Relaxed structures from a DFT study of Br on O's site in ZnInGaO4 (R3m); ordered model, (1 Ga + 3 Zn)-coordinated O site

They can include metastable forms, forms that only their symmetry keeps from distorting, and reference structures, such as a clean host or a free molecule. Many lattices were held, and may come from another functional.

A supercell with the defect (1 Br, 9 Ga, 9 In, 35 O and 9 Zn atoms, charge +1), relaxed in r2SCAN:
63
Lattice="-4.9757 -8.6182 0 -9.9514 0 0 3.3171 -3.8303 -8.603" pbc="T T T"
Br -3.316 -7.657 -8.372
O -8.301 -10.535 -8.071
O 1.646 -4.792 -8.053
O -4.997 -10.578 -8.036
O -1.638 -10.562 -8.038
O -6.685 -7.652 -8.036
O 0.045 -7.654 -8.039
O -4.992 -4.752 -8.038
O -1.633 -4.746 -8.039
O -6.631 -9.573 -6.16
Ga -11.617 -10.532 -6.065
Ga -8.291 -10.532 -6.105
Ga -4.98 -10.529 -6.064
O -9.963 -9.569 -6.108
O -3.32 -9.545 -6.058
Ga -9.963 -7.655 -6.068
Ga -6.633 -7.666 -6.064
O -8.299 -6.704 -6.057
O -4.951 -6.721 -6.058
O -1.686 -6.718 -6.09
Ga -8.299 -4.791 -6.074
Ga -4.978 -4.795 -6.065
Ga -1.66 -4.8 -6.068
O -6.642 -3.835 -6.094
O -3.318 -3.843 -6.108
O -0.004 -3.835 -6.057
Ga -3.311 -7.657 -5.848
O -3.296 -1.902 -4.17
O -6.622 -7.689 -4.135
O -9.992 -7.646 -4.122
O -8.285 -4.783 -4.128
O -4.983 -4.794 -4.127
O -1.667 -4.829 -4.122
O -6.644 -1.918 -4.127
O -0.019 -1.889 -4.135
O -3.295 -7.647 -3.997
In -9.947 -9.561 -3.12
In -8.308 -6.714 -3.125
In -9.969 -3.837 -3.125
In -6.635 -3.83 -3.073
In -3.302 -3.833 -3.12
In -13.272 -9.578 -3.045
In -6.638 -9.577 -3.05
In -4.98 -6.704 -3.045
In -11.593 -6.692 -2.927
O -6.652 -5.801 -2.066
O -8.35 -2.859 -2.066
O -4.918 -2.838 -2.085
O -11.593 -8.65 -1.971
O -8.298 -8.615 -2.006
O -4.986 -8.624 -1.966
O -9.917 -5.725 -1.977
O -3.336 -5.713 -1.971
O -1.659 -2.878 -2.006
Zn -6.64 -6.205 -0.185
Zn -8.695 -2.644 -0.186
Zn -4.572 -2.635 -0.204
Zn -11.604 -8.618 -0.01
Zn -8.289 -8.619 -0.045
Zn -9.951 -5.742 -0.006
Zn -3.317 -5.735 -0.01
Zn -1.661 -2.865 -0.045
Zn -0.01 -0.003 -0.004

A supercell with the defect (1 Br, 25 Ga, 25 In, 99 O and 25 Zn atoms, charge +1), relaxed in r2SCAN:
175
Lattice="-8.2929 -4.7879 8.603 0 9.5758 8.603 -8.2929 4.7879 -8.603" pbc="T T T"
Ga -9.95 3.831 -6.095
Ga -6.635 3.831 -6.095
O -8.293 4.788 -6.114
Ga -8.293 6.702 -6.095
O -9.944 3.834 -4.145
O -6.641 3.834 -4.145
O -8.293 6.695 -4.145
In -9.965 1.899 -3.123
In -6.621 1.899 -3.123
In -11.631 4.784 -3.123
In -8.293 4.788 -3.076
In -4.955 4.784 -3.123
In -9.958 7.681 -3.123
In -6.627 7.68 -3.123
In -13.271 1.914 -3.028
In -3.315 1.914 -3.028
In -8.293 10.536 -3.028
O -8.293 2.803 -2.086
O -10.012 5.78 -2.086
O -6.574 5.78 -2.086
O -11.592 2.883 -2.003
O -4.994 2.883 -2.003
O -8.293 8.597 -2.003
Zn -8.293 2.374 -0.203
Zn -10.383 5.995 -0.204
Zn -6.204 5.994 -0.203
Zn -11.602 2.878 -0.032
Zn -4.984 2.878 -0.032
Zn -8.293 8.609 -0.032
Br -8.294 4.787 0.221
O -13.26 1.92 0.546
O -3.326 1.92 0.546
O -8.293 10.523 0.546
O -9.979 1.851 0.558
O -6.607 1.851 0.558
O -11.679 4.797 0.558
O -4.907 4.797 0.558
O -9.994 7.716 0.558
O -6.592 7.716 0.558
Ga -11.608 -0.959 2.53
Ga -8.293 -0.955 2.543
Ga -4.978 -0.959 2.53
O -13.265 0.003 2.517
O -9.949 0.003 2.532
O -6.636 0.003 2.532
O -3.321 0.003 2.517
Ga -13.252 1.925 2.506
Ga -9.943 1.918 2.545
Ga -6.643 1.918 2.545
Ga -3.333 1.925 2.506
O -14.922 2.874 2.517
O -11.584 2.888 2.481
O -8.293 2.906 2.534
O -5.002 2.888 2.481
O -1.663 2.874 2.517
Ga -14.927 4.791 2.53
Ga -11.604 4.794 2.545
Ga -4.982 4.794 2.545
Ga -1.658 4.791 2.53
O -13.265 5.746 2.531
O -9.923 5.729 2.534
O -6.663 5.729 2.533
O -3.321 5.746 2.531
Ga -13.266 7.659 2.543
Ga -9.954 7.652 2.545
Ga -6.632 7.652 2.545
Ga -3.32 7.659 2.543
O -11.608 8.615 2.532
O -8.293 8.588 2.481
O -4.977 8.615 2.531
Ga -11.612 10.532 2.53
Ga -8.293 10.515 2.506
Ga -4.973 10.532 2.53
O -9.95 11.486 2.517
O -6.635 11.486 2.517
Ga -8.293 4.788 2.779
O -13.229 1.938 4.447
O -3.357 1.938 4.447
O -8.293 10.487 4.447
O -11.595 -0.97 4.478
O -8.293 -0.96 4.494
O -4.991 -0.97 4.478
O -9.936 1.926 4.499
O -6.65 1.926 4.499
O -14.93 4.807 4.478
O -11.593 4.796 4.499
O -4.993 4.796 4.499
O -1.655 4.807 4.478
O -9.949 7.642 4.499
O -6.636 7.642 4.499
O -13.27 7.662 4.494
O -3.315 7.662 4.494
O -11.628 10.527 4.478
O -4.957 10.526 4.478
O -8.293 4.788 4.631
In -8.293 -2.874 5.566
In -9.949 -0.002 5.556
In -6.637 -0.002 5.556
In -11.604 2.876 5.564
In -8.293 2.852 5.644
In -4.982 2.876 5.564
In -13.269 5.749 5.556
In -3.317 5.749 5.556
In -9.97 5.756 5.644
In -6.616 5.756 5.644
In -14.928 8.619 5.566
In -11.613 8.617 5.556
In -8.293 8.611 5.564
In -4.973 8.617 5.555
In -1.657 8.619 5.566
O -9.953 -1.912 6.624
O -6.633 -1.912 6.624
O -8.293 0.937 6.644
O -11.615 0.954 6.612
O -4.971 0.954 6.612
O -13.274 3.828 6.612
O -3.312 3.828 6.612
O -14.925 6.7 6.624
O -11.628 6.714 6.644
O -4.958 6.714 6.644
O -1.66 6.7 6.624
O -13.265 9.576 6.624
O -9.952 9.582 6.612
O -6.634 9.581 6.612
O -3.321 9.576 6.624
O -9.967 3.822 6.663
O -6.619 3.822 6.663
O -8.293 6.72 6.663
Zn -9.952 -1.919 8.591
Zn -6.634 -1.919 8.591
Zn -11.534 0.967 8.581
Zn -8.293 0.958 8.615
Zn -5.052 0.967 8.58
Zn -9.949 3.832 8.633
Zn -6.636 3.832 8.633
Zn -13.223 3.891 8.58
Zn -3.363 3.892 8.58
Zn -14.931 6.705 8.591
Zn -11.61 6.703 8.615
Zn -8.293 6.701 8.633
Zn -4.976 6.703 8.615
Zn -1.654 6.705 8.591
Zn -9.981 9.505 8.58
Zn -6.604 9.505 8.58
Zn -13.272 9.579 8.591
Zn -3.314 9.579 8.591
O -8.293 -2.87 9.151
O -9.937 -0.01 9.169
O -6.649 -0.01 9.169
O -11.616 2.869 9.169
O -8.293 2.869 9.173
O -4.969 2.869 9.169
O -9.955 5.747 9.173
O -6.631 5.747 9.173
O -13.27 5.764 9.169
O -3.316 5.764 9.169
O -14.924 8.617 9.151
O -11.627 8.61 9.169
O -8.293 8.626 9.169
O -4.959 8.61 9.169
O -1.661 8.617 9.151
O -8.293 0.959 11.116
Ga -8.293 2.872 11.149
O -9.954 3.829 11.118
O -6.632 3.829 11.118
Ga -9.952 5.746 11.149
Ga -6.633 5.746 11.149
O -11.609 6.702 11.116
O -8.293 6.706 11.118
O -4.977 6.702 11.116
O -8.293 2.873 13.096
O -9.951 5.745 13.096
O -6.635 5.745 13.096
O -8.293 4.788 15.229
Zn -8.293 4.788 17.196

A supercell with the defect (1 Br, 9 Ga, 9 In, 35 O and 9 Zn atoms, charge +1), relaxed in HSE06:
63
Lattice="-4.9688 -8.6062 0 -9.9376 0 0 3.3125 -3.825 -8.6122" pbc="T T T"
Br -3.307 -7.645 -8.361
O -8.286 -10.52 -8.061
O -4.985 -10.562 -8.031
O -1.638 -10.548 -8.032
O -6.672 -7.64 -8.03
O 0.044 -7.641 -8.034
O 1.646 -4.786 -8.047
O -4.986 -4.749 -8.033
O -1.627 -4.745 -8.034
Ga -11.6 -10.516 -6.06
Ga -8.278 -10.517 -6.099
Ga -4.972 -10.515 -6.059
O -9.948 -9.556 -6.101
O -6.619 -9.56 -6.147
O -3.314 -9.528 -6.053
Ga -6.622 -7.655 -6.059
Ga -9.949 -7.644 -6.064
O -8.286 -6.695 -6.052
O -4.939 -6.714 -6.054
O -1.685 -6.711 -6.078
Ga -8.286 -4.784 -6.07
Ga -4.969 -4.789 -6.06
Ga -1.657 -4.794 -6.064
O -6.631 -3.829 -6.084
O -3.311 -3.839 -6.101
O -0.003 -3.83 -6.052
Ga -3.306 -7.647 -5.827
O -3.291 -1.9 -4.163
O -6.611 -7.675 -4.129
O -9.973 -7.636 -4.117
O -8.275 -4.778 -4.123
O -4.973 -4.79 -4.122
O -1.662 -4.819 -4.117
O -6.634 -1.912 -4.122
O -0.014 -1.888 -4.129
O -3.292 -7.638 -3.986
In -6.627 -9.564 -3.053
In -9.931 -9.547 -3.119
In -8.295 -6.705 -3.122
In -9.954 -3.831 -3.123
In -6.624 -3.825 -3.079
In -3.296 -3.827 -3.119
In -13.252 -9.566 -3.039
In -4.973 -6.694 -3.039
In -11.574 -6.682 -2.93
O -6.641 -5.789 -2.069
O -8.334 -2.857 -2.069
O -4.912 -2.836 -2.091
O -11.574 -8.634 -1.975
O -8.283 -8.603 -2.011
O -4.979 -8.612 -1.97
O -9.905 -5.718 -1.983
O -3.327 -5.707 -1.976
O -1.655 -2.872 -2.011
Zn -6.63 -6.181 -0.182
Zn -8.67 -2.648 -0.182
Zn -4.573 -2.639 -0.204
Zn -11.586 -8.608 -0.006
Zn -8.278 -8.606 -0.04
Zn -9.934 -5.734 -0.003
Zn -3.311 -5.728 -0.006
Zn -1.656 -2.863 -0.04
Zn -0.008 -0.003 0.001

A supercell with the defect (1 Br, 9 Ga, 9 In, 35 O and 9 Zn atoms, charge +1), relaxed in PBEsol:
63
Lattice="-4.9748 -8.6167 0 -9.9497 0 0 3.3166 -3.8296 -8.5971" pbc="T T T"
Zn -6.631 -9.571 -8.596
Zn 3.306 -3.834 -8.594
Br -3.315 -7.656 -8.361
O -8.298 -10.533 -8.059
O -4.996 -10.576 -8.025
O -1.633 -10.56 -8.027
O -6.684 -7.652 -8.025
O 0.049 -7.656 -8.028
O 1.647 -4.792 -8.04
O -4.989 -4.748 -8.027
O -1.632 -4.743 -8.028
O -6.628 -9.572 -6.151
Ga -11.614 -10.53 -6.052
Ga -8.288 -10.53 -6.093
Ga -4.977 -10.528 -6.052
O -9.96 -9.568 -6.097
O -3.318 -9.544 -6.051
Ga -9.96 -7.654 -6.056
Ga -6.63 -7.664 -6.052
O -4.948 -6.72 -6.052
O -1.685 -6.718 -6.085
Ga -8.295 -4.79 -6.06
Ga -4.976 -4.794 -6.052
Ga -1.658 -4.8 -6.056
O -6.64 -3.835 -6.083
O -3.315 -3.843 -6.098
O -8.296 -6.703 -6.043
O -0.002 -3.835 -6.043
Ga -3.309 -7.656 -5.835
O -3.294 -1.902 -4.156
O -6.618 -7.686 -4.122
O -9.99 -7.644 -4.11
O -8.282 -4.782 -4.114
O -4.981 -4.794 -4.113
O -1.666 -4.83 -4.11
O -6.642 -1.917 -4.113
O -0.016 -1.889 -4.122
O -3.293 -7.646 -3.984
In -9.943 -9.559 -3.108
In -8.305 -6.713 -3.113
In -9.966 -3.836 -3.113
In -6.632 -3.829 -3.059
In -3.3 -3.832 -3.108
In -13.268 -9.577 -3.031
In -6.636 -9.576 -3.039
In -4.978 -6.703 -3.031
In -11.589 -6.691 -2.916
O -6.65 -5.797 -2.053
O -8.346 -2.861 -2.053
O -4.916 -2.839 -2.072
O -11.589 -8.648 -1.962
O -8.295 -8.613 -1.998
O -4.984 -8.622 -1.958
O -9.914 -5.724 -1.967
O -3.333 -5.713 -1.962
O -1.656 -2.877 -1.998
Zn -6.636 -6.198 -0.171
Zn -8.689 -2.645 -0.172
Zn -4.573 -2.638 -0.189
Zn -11.6 -8.616 -0.003
Zn -8.284 -8.619 -0.04
Zn -3.314 -5.735 -0.003
Zn -1.658 -2.862 -0.04
